First-principles data

Within AM05, rhombohedral bismuth scandium oxide (BiScO3) in R3c, rhombohedral (at 5 GPa) is found to have a calculated min. direct gap of 3.156 eV.
orthorhombic MgAl in Imma, orthorhombic was studied in PBE, where its density ρ equals 2.198 g/cc, its average nearest-neighbor distance equals 2.991 angstrom, its unit-cell parameter a equals 6.109 angstrom, its cell parameter along the b axis equals 8.482 angstrom and its unit-cell parameter c equals 5.982 angstrom.
Within PBEsol, orthorhombic PVO4 in Cmcm, orthorhombic is found to have a net magnetic moment μ of 0.33 Bohr magnetons per atom.
LiCl in P63mc was studied in PBEsol+U, where its bulk modulus K equals 26 GPa. Experimentally, LiCl (rocksalt, Fm-3m) has a bulk modulus of 29.8 GPa (298 K, isothermal, from compiled compressibilities).
orthorhombic MnCoF4 in Cmm2, orthorhombic (+1.6% uniaxial strain along [010]) was studied in PBE, where its cell volume per atom equals 12.9 Å³ per atom.
Within PBEsol, cubic LiZnAuSn in F-43m, cubic (remark: doubtful) is found to have an average electron speed at the Fermi level of 10.55 10⁵ m/s.
Within LDA, tetragonal YVAs2 in P4/mmm, tetragonal is found to have a calculated band gap of 0.00 eV.
Within PBEsol, monoclinic InAl3As4 in Pm, monoclinic (at 0.5 GPa) (remark: doubtful) is found to have an effective mass of electrons of 0.10 m_0.
monoclinic Ge7S2Se5 in C2/m, monoclinic was studied in LDA (remark: doubtful: it includes the strain energy of another functional's geometry), where its formation energy equals -0.26 eV per atom.
L12 Fe3Ge was studied in PBEsol, where its C12 equals 186.9 GPa, its C44 equals 119.1 GPa, its largest atomic spin magnetic moment equals 2.100 Bohr magnetons, its Poisson's ratio (Voigt–Reuss–Hill average) equals 0.342, its aggregate compressional wave velocity VP equals 6.031 km s⁻¹ and its polycrystalline transverse sound velocity equals 2.958 km s⁻¹. Measurements on Fe3Ge (Pm-3m) find an ordered moment of 2.2 μB (for Fe, magnetization and Mossbauer spectroscopy).
Within LDA, PtAs2 in C2/c is found to have a density ρ of 9.925 g/cc, an average nearest-neighbor distance of 2.410 angstrom, a unit-cell parameter a of 7.136 angstrom, a cell parameter along the b axis of 6.154 angstrom, a unit-cell parameter c of 6.138 angstrom and a cell angle beta (conventional cell) of 121.1 °. As measured, PtAs2 (sperrylite, Pa-3) has a density of 10.59 g/cm³ (calculated from X-ray cell).
trigonal InAl3P2As2 in P3m1, trigonal was studied in PBEsol (remark: doubtful), where its mean high-frequency relative permittivity equals 9.752 and its direction-averaged n(0) equals 3.123.
Within GW (G₀W₀@PBE), tetragonal LiCuBr2 in P-4m2, tetragonal (-1.5% biaxial strain in the (001) plane) is found to have a calculated min. direct gap of 3.158 eV.
Pb2HgSn2Te5 in P4mm (at 2 GPa) was studied in r²SCAN, where its (V − V0)/V0 equals -4.092 %.
trigonal SbNbAs2Cl2 in P3m1, trigonal (on the lattice of SbNbP2Cl2) was studied in PBE+D3(BJ), where its average nearest-neighbor distance equals 2.668 angstrom and its As-site bond length averaged over the 3 nearest neighbours equals 2.615 angstrom.
NiAs-type manganese monoselenide in P6_3/mmc, hexagonal (+3% biaxial strain in the (0001) plane, other dimensions held) was studied in SevenNet-l3i5 (machine-learned potential) (remark: without LO-TO splitting), where its ω_max(Γ) equals 195 cm-1.
Within PET-OMat-S (machine-learned potential), Pd6Ge2Si in P-6 is found to have a lowest ω_opt(Γ) (< 0 if imaginary) of 10.30 cm-1.
Within PBEsol, LuCo3B2 in P6/mmm (on the lattice of LuOs3B2) is found to have an average nearest-neighbor distance of 2.314 angstrom and a Co-site bond length averaged over the 4 nearest neighbours of 2.177 angstrom.
Within PBEsol, SnSi2GeO8 in P-1 is found to have a formation energy of -2.23 eV per atom.
Within HSE06@PBE, 2H-molybdenum(IV) telluride is found to have a calculated band gap of 1.09 eV. Experimentally, it has a band gap of 1.0 eV (2H, indirect, bulk).
trigonal In3Ga3N4As2 in P3m1, trigonal was studied in PET-OMAD-S (machine-learned potential), where its C44 equals 41.34 GPa, its Poisson's ratio (Voigt–Reuss–Hill average) equals 0.322, its empirical Vickers hardness estimate equals 6.349 GPa, its aggregate compressional wave velocity VP equals 5.081 km s⁻¹, its polycrystalline transverse sound velocity equals 2.604 km s⁻¹ and its elastic-constant Debye temperature TD equals 338.1 K.
tetragonal Sn2BiTaO6 in I4/m, tetragonal was studied in PBE, where its direction-averaged hole mass mh (harmonic mean) equals 0.459 m_0.
Within PBE+U, tetragonal GdNi4P2 in P4_2/mnm, tetragonal is found to have a largest atomic spin magnetic moment of 6.880 Bohr magnetons.
trigonal Mo2Se3Te in P3m1, trigonal was studied in HSE06, where its calculated band gap equals 1.02 eV. Experiment gives Mo2Se3Te (alloy, P63/mmc) an optical gap of 1.42 eV (1 layer, photoluminescence peak).